Simulation summary

WZnAl2 [I-4m2, no. 119], at 5 gigapascals by rMS-RPBEl => volume per atom 14.2 Å3/atom
Zn6Te5S [Cm], +1% biaxial strain in the (001) plane by PET-MAD-S 1.6+D3(BJ) (machine-learned potential) => volume per atom 26.7 Å3/atom
Pb2Zn2Se3Te [Pm, no. 6] by DFT (PBEsol) => volume per atom 27.9 Å3/atom
BeCdSi2P4 [I-4, no. 82] by DFT (PBEsol) => volume per atom 18.7 Å3/atom
InPO4 (indium(III) phosphate) [F-43m, no. 216] by B3LYP => volume per atom 22.5 Å3/atom [lab value: InPO4 (Cmcm): volume = 11.75 Å³/atom (diffraction)]
Rb2AuAgSe2 [C2/m, no. 12] by WC => volume per atom 35.7 Å3/atom
Na2SnZrSe2S2 [P2/m, no. 10] by HSE06 hybrid DFT => volume per atom 23.7 Å3/atom
ε-indium monoselenide, uniaxial strain ε = +2.4% along [0001] by r2SCAN+D3(BJ) => volume per atom 30.1 Å3/atom
monoclinic copper germanium sulfide, uniaxial strain ε = -0.8% along [001] by HISS => volume per atom 18.4 Å3/atom
Ba2CaNbO6 [C2/m, no. 12], uniaxial strain ε = -3% along [100] by PET-MAD-S 1.6 (machine-learned potential) => volume per atom 15.2 Å3/atom
LaCu2Ga3 [P6/mmm, no. 191] by LAK => volume per atom 18.2 Å3/atom
BaCaZn2Ag2 [P-3m1, no. 164] by r2SCAN+SOC => volume per atom 25.5 Å3/atom
AsSeBr [P3m1, no. 156] by rev-vdW-DF2 => volume per atom 25.8 Å3/atom
Zr3Sn [Pm-3m] by r2SCAN-L => volume per atom 22.3 Å3/atom [lab value: Zr3Sn (Pm-3n): volume = 22.31 Å³/atom (diffraction)]
SrO2 (strontium peroxide) [C2/c, no. 15], -2.25% equibiaxial strain in (001) by r2SCAN meta-GGA => volume per atom 14.7 Å3/atom [lab value: unstrained SrO2 (I4/mmm): volume = 13.76 Å³/atom (diffraction)]
NbO (niobium monoxide) [Pm-3m, no. 221], +1% equibiaxial strain in (110) by HSEsol+SOC => volume per atom 12.3 Å3/atom [lab value: unstrained NbO (Pm-3m): volume = 12.44 Å³/atom (diffraction)]
NiAl2 [P-3m1, no. 164] by SevenNet-l3i5 (machine-learned potential) => volume per atom 14.1 Å3/atom
PdSe2 (palladium diselenide) [P21/c, no. 14] by r2SCAN+rVV10 => volume per atom 22.0 Å3/atom [lab value: PdSe2 (Pbca): volume = 21.20 Å³/atom (diffraction)]
TiSiC2 [P3m1, no. 156], uniaxial strain ε = -1% along [0001] by OFR2 => volume per atom 11.6 Å3/atom
Cu3AgCl4 [I-42m] by HSEsol => volume per atom 20.6 Å3/atom
MgPbP2O8 [C2/m, no. 12] by r2SCAN meta-GGA => volume per atom 11.9 Å3/atom
TiWNiAl [F-43m, no. 216] by r2SCAN meta-GGA => volume per atom 14.1 Å3/atom
Pd (palladium) [Fm-3m, no. 225] by r2SCAN-L => volume per atom 15.3 Å3/atom [lab value: volume = 14.71 Å³/atom (diffraction)]
2H-tungsten telluride by DFT-LDA => volume per atom 24.2 Å3/atom
C14 Be2W [P63/mmc, no. 194] by HSE06 hybrid DFT => volume per atom 10.3 Å3/atom
InAl4P3As2 [I-4m2, no. 119] by PET-OMAD-S (machine-learned potential) => volume per atom 22.3 Å3/atom
ordered In0.6Ga0.4As [Imm2, no. 44] by PET-OMAD-S (machine-learned potential) => volume per atom 25.9 Å3/atom
PtPdAgMg [Pmmm] by SCAN => volume per atom 15.4 Å3/atom
La4ZrPb3O4 [I4mm] by GAM => volume per atom 25.5 Å3/atom
Zr2Ir3In2 [R-3m, no. 166] by r2SCAN+SOC => volume per atom 19.1 Å3/atom
HfTiZrNi4Sb4 [I-4, no. 82] by HSE06 hybrid DFT => volume per atom 19.2 Å3/atom
Cr3Fe3Ir2N2 [Fmmm, no. 69] by r2SCAN+rVV10 (remark: doubtful: the run may have ended in a false, metastable or unconverged electronic or spin state) => volume per atom 11.7 Å3/atom